Computed values

Formula  Symmetry  System  experimental value  Functional  Remark  Result
TaPtS2Se2  Cm  sheet, 3 layers  -  HSE12s  -  density of states within about 0.2 eV of the Fermi level 0.506 states/eV per atom
Fe1 Sb3 Se2 Te2 Y8  No. 12  -  -  PBEsol  -  density of states within about 0.4 eV of the Fermi level 0.536 states/eV per atom; energy of mixing from Y8FeSb3Te4 and Y8FeSb3Se4 in the R-3m structure -9.131 meV/atom
BaGeP2  I-42d  -  -  PBEsol+D3(BJ)  -  energy of formation -0.64 eV per atom
RhPd₂In₆ intermetallic  No. 164  (112̄0) surface, 6.7-Å-thick slab  -  HSE06  doubtful: it includes the strain energy of another functional's geometry  surface energy 0.91 J/m²
Pd₂Ge₃ (palladium germanide)  No. 62  -  -  SevenNet-0 (machine-learned potential)  doubtful: it relaxed to a cell whose proportions differ from the given one's by over 8%  energy of formation -0.33 eV per atom
ZrPd₉Sb₂ (zirconium palladium antimonide)  No. 123  neutral Pd vacancy (site 1 of 4), supercell size: 24 atoms  -  r2SCAN  -  mean outward shift of the defect site's first shell of neighbours -0.032 Å; largest shift of a host atom 0.051 Å
Ti5NiGa4  P4/mmm  (110) surface, 5.9 Å film  -  PBEsol  -  surface energy 1.79 J/m²
Pd2B  Pnnm  Cd substituting for Pd, 1 in 16  -  mBEEF  -  substitution energy 1.49 eV
zircon-type ScVO₄  -  -  optical gap 3.49 eV (77 K, lowest band of the luminescence excitation spectrum)  HSE06  -  calculated widest gap near the Fermi level 4.135 eV; calculated gap between filled and empty levels 4.135 eV
C3 N2 Zr8  No. 12  P-on-C substitution (site 2 of 2), on 1 of 6 sublattice sites  -  HSE06  -  substitution energy 0.78 eV
Mg2 O4 Si1  No. 36  -  Mg2 O4 Si1 (forsterite, Pnma): band gap 7.8 eV  DD-RSH-CAM  -  calculated widest gap near the Fermi level 8.988 eV; calculated gap between filled and empty levels 8.988 eV
Al2 As1 In3 N4  No. 160  (112̄0) surface, 5.3-Å-thick slab  -  HSEsol  doubtful: it includes the strain energy of another functional's geometry  surface energy 1.19 J/m²
MgRhCoSi (magnesium rhodium cobalt silicide)  No. 216  (110) surface, 6.2-Å-thick slab  -  r2SCAN  -  work function 4.22 eV
CaZn₂Al₂ intermetallic  No. 139  (100) surface, 8.2-Å-thick slab  -  r2SCAN  -  surface energy 1.16 J/m²
SrScPt₂In intermetallic  No. 119  Nb-on-Sc substitution, on 1 of 5 sublattice sites  -  r2SCAN+D3(BJ)-ATM  -  density of states within about 0.4 eV of the Fermi level 0.651 states/eV per atom
TiNbPdZn intermetallic  No. 99  neutral antisite Zn on the Nb sublattice, supercell size: 32 atoms  -  HISS  -  density of states within about 0.4 eV of the Fermi level 0.443 states/eV per atom